In the lab, Mo (Im-3m) shows a product of resistivity and mean free path of 7.7 10⁻¹⁶ Ω m² (film, 295 K, by Fuchs' model, Fuchs-Sondheimer fit of resistivity against thickness). In the lab, unstrained Mo (Im-3m) shows a plasma energy of 7.2 eV (295 K, Drude fit). At the WC level, body-centered cubic molybdenum (+1.5% [001]/[110] shear strain) shows a N(E) within ~0.2 eV of EF of 0.625 states/eV per atom, a Fermi-surface average of vF of 7.918 10⁵ m/s, a free-carrier plasma energy averaged over all directions of 8.755 eV, a (ρλ)_avg over directions of 5.936 10⁻¹⁶ Ω m² and a stress in shear of 1.714 GPa.

According to r²SCAN, B2 AgSc [Pm-3m, #221] has a N(E) within ~0.2 eV of EF of 0.706 states/eV per atom and a Fermi-surface average of vF of 5.299 10⁵ m/s.

At the PBEsol level, VTiNbN3 [I4mm] shows a N(E) within ~0.2 eV of EF of 0.618 states/eV per atom, a free-carrier plasma energy averaged over all directions of 7.330 eV, a bare in-plane plasma frequency ωp,ab of 8.066 eV, a c-axis unscreened plasma energy of 5.573 eV, a (ρλ)_avg over directions of 5.442 10⁻¹⁶ Ω m² and an in-plane ρλ product of 4.468 10⁻¹⁶ Ω m².

At the revPBE level, TiMoCu2 [Pmmm] shows a N(E) within ~0.2 eV of EF of 1.074 states/eV per atom and a Fermi-surface average of vF of 3.355 10⁵ m/s.

At the r²SCAN+SOC level, cubic Laves phase Pd2Sr [Fd-3m, #227] shows a N(E) within ~0.2 eV of EF of 0.362 states/eV per atom.

At the r²SCAN level, Rh2CaGe2 [I4/mmm, #139] shows a N(E) within ~0.2 eV of EF of 0.287 states/eV per atom.

At the PBEsol level, B1 lanthanum monosulfide shows a N(E) within ~0.2 eV of EF of 0.558 states/eV per atom, a Fermi-surface average of vF of 7.068 10⁵ m/s, a Hill-averaged shear modulus GH of 43.45 GPa, a Young's modulus E in the Hill approximation of 112.3 GPa, a single-crystal elastic constant C11 of 221.1 GPa and a single-crystal elastic constant C12 of 24.61 GPa.

At the r²SCAN level, hcp Re [P63/mmc] (+2.4% biaxial strain in the (0001) plane, other dimensions held) shows a N(E) within ~0.2 eV of EF of 0.850 states/eV per atom, a strain energy per atom of 45.55 meV per atom and a mean in-plane stress σ∥ (positive = tensile) of 19.25 GPa.

At the r²SCAN level, CrB-type calcium monosilicide shows a N(E) within ~0.2 eV of EF of 0.369 states/eV per atom, a Fermi-surface average of vF of 3.572 10⁵ m/s, a free-carrier plasma energy averaged over all directions of 2.709 eV and a (ρλ)_avg over directions of 31.34 10⁻¹⁶ Ω m².

According to PW91, Zn2Hf [Fd-3m, #227] (fixed HfW2 cell) has a N(E) within ~0.2 eV of EF of 1.211 states/eV per atom.

At the r²SCAN level, VTa2C3 [P-3m1] (on the lattice of ZrTa2C3) shows a N(E) within ~0.2 eV of EF of 0.483 states/eV per atom.

As measured, unstrained TiN (Fm-3m) has a plasma energy of 7 eV. According to PBE, osbornite (titanium nitride) (uniaxially strained by -1.2% along [110]) has a N(E) within ~0.2 eV of EF of 0.427 states/eV per atom, a Fermi-surface average of vF of 6.921 10⁵ m/s, a free-carrier plasma energy averaged over all directions of 7.637 eV, a (ρλ)_avg over directions of 6.101 10⁻¹⁶ Ω m², a strain energy per atom of 1.928 meV per atom and a uniaxial normal stress (compression negative) of -5.365 GPa.

At the PBEsol level, AgAl3 [P4/mmm, #123] (fixed Ru3Ag cell) (remark: doubtful) shows a N(E) within ~0.2 eV of EF of 0.296 states/eV per atom and a Fermi-surface average of vF of 9.562 10⁵ m/s.

At the PBEsol level, AlTi2C MAX phase [P63/mmc, #194] ((0001) in-plane biaxial strain of +1.5%) shows a N(E) within ~0.2 eV of EF of 0.327 states/eV per atom, a strain energy per atom of 6.611 meV per atom and a mean in-plane stress σ∥ (positive = tensile) of 5.066 GPa.

At the LDA level, NbSiAs [P4/nmm] (at 4 GPa) shows a N(E) within ~0.2 eV of EF of 0.191 states/eV per atom.

Measurements on TaC (Fm-3m) find a shear modulus of 221 GPa, a Young's modulus of 560 GPa, a C11 of 550 GPa (B1, single crystal, neutron data) and a C12 of 150 GPa (B1, single crystal, neutron data). According to PBEsol, rocksalt tantalum carbide [Fm-3m, #225] has a N(E) within ~0.2 eV of EF of 0.312 states/eV per atom, a Fermi-surface average of vF of 9.634 10⁵ m/s, a Hill-averaged shear modulus GH of 229.0 GPa, a Young's modulus E in the Hill approximation of 563.0 GPa, a single-crystal elastic constant C11 of 775.4 GPa and a single-crystal elastic constant C12 of 131.6 GPa.